Simulation summary

With r²SCAN, we obtain for rock-salt lead(II) sulfide (under biaxial strain of -1% in the (111) plane) (remark: without LO-TO splitting) a top zone-centre optical mode of 57 cm⁻¹. In experiments on unstrained PbS (Fm-3m), the highest zone-centre phonon is 65 cm⁻¹ (at 300 K).
With PBEsol, we obtain for Ni2Cu2Al (space group I4/mmm) (-2% biaxial strain in the (001) plane) (remark: without LO-TO splitting) a top zone-centre optical mode of 342 cm⁻¹.
Calculations on Sr2PtO4 (space group Cmmm) with PBEsol (remark: without LO-TO splitting) yield a top zone-centre optical mode of 525 cm⁻¹.
Calculations on ilmenite nickel(II) titanate (space group R-3) with r²SCAN (remark: not the ground state; without LO-TO splitting) yield a top zone-centre optical mode of 696 cm⁻¹. In the lab, it shows a highest zone-centre phonon of 705 cm⁻¹ (powder, Raman spectroscopy).
Calculations on IrDySi₃ (space group I4mm) with SevenNet-0 (machine-learned potential) (remark: without LO-TO splitting) yield a top zone-centre optical mode of 395 cm⁻¹.
Calculations on AlTl₄Ir₄B (space group C2/m) with r²SCAN (remark: without LO-TO splitting) yield a top zone-centre optical mode of 649 cm⁻¹.
Calculations on Au₂SrSi₂ (space group I4/mmm) with PET-MAD-S 1.6 (machine-learned potential) (remark: without LO-TO splitting) yield a top zone-centre optical mode of 395 cm⁻¹.
With HSE06, we obtain for GeSi₆C (space group P3m1) (remark: without LO-TO splitting) a top zone-centre optical mode of 663 cm⁻¹.
Calculations on Cu₃SrO₄ (space group Cmmm) ([010] axis strained by -1.5%, remaining dimensions unchanged) with PBEsol (remark: doubtful; without LO-TO splitting) yield a top zone-centre optical mode of 572 cm⁻¹.
With PBEsol, we obtain for Hf₂C (space group P-31m) (constrained to the Ta₂C lattice) (remark: without LO-TO splitting) a top zone-centre optical mode of 702 cm⁻¹.
Calculations on SnW₃S₆Se₂ (space group P3m1) with r²SCAN+D3(BJ) (remark: without LO-TO splitting) yield a top zone-centre optical mode of 419 cm⁻¹.
With r²SCAN+D3(BJ), we obtain for LiYSTe (space group R-3m) (remark: without LO-TO splitting) a top zone-centre optical mode of 329 cm⁻¹.